Computed values

With PET-MAD-S 1.6+D3(BJ) (machine-learned potential), we obtain for LaSc2Br3At6 [Cm] a cell volume per atom of 38.2 Å³ per atom.
Calculations on Y2TiIn2 [Immm, No. 71] with r2SCAN yield a cell volume per atom of 26.2 Å³ per atom.
With r2SCAN, we obtain for ordered Ga0.4Al0.2In0.4Sb [R3m, No. 160] a cell volume per atom of 31.5 Å³ per atom.
With HISS, we obtain for LaRh2NiB [P4/mmm, No. 123] a cell volume per atom of 14.6 Å³ per atom.
Calculations on In4GaSb5 [R3m] with r2SCAN yield a cell volume per atom of 34.0 Å³ per atom.
Calculations on Sr2Ag2PAs [P-6m2] with HSE06 yield a cell volume per atom of 24.3 Å³ per atom.
With HISS, we obtain for MgHfO3 (magnesium hafnate) [R3c, No. 161] a cell volume per atom of 11.3 Å³ per atom.
Calculations on 3R-tungsten(IV) sulfide (biaxial ε∥ = -2.4%, (0001) plane) with rev-vdW-DF2 yield a cell volume per atom of 17.4 Å³ per atom. In the lab, unstrained WS2 (R3m) shows a volume of 17.74 Å³/atom (diffraction).
Calculations on La3FeSb [P4mm, No. 99] with N12 yield a cell volume per atom of 27.4 Å³ per atom.
With r2SCAN, we obtain for IrCu2 [C2/m, No. 12] a cell volume per atom of 12.5 Å³ per atom.
With Tersoff (force field), we obtain for ordered Si0.5Ge0.5 [Imm2, No. 44] (biaxial ε∥ = -0.8%, (001) plane) a cell volume per atom of 22.4 Å³ per atom.
Calculations on CrIr [Pmma] with r2SCAN yield a cell volume per atom of 12.8 Å³ per atom.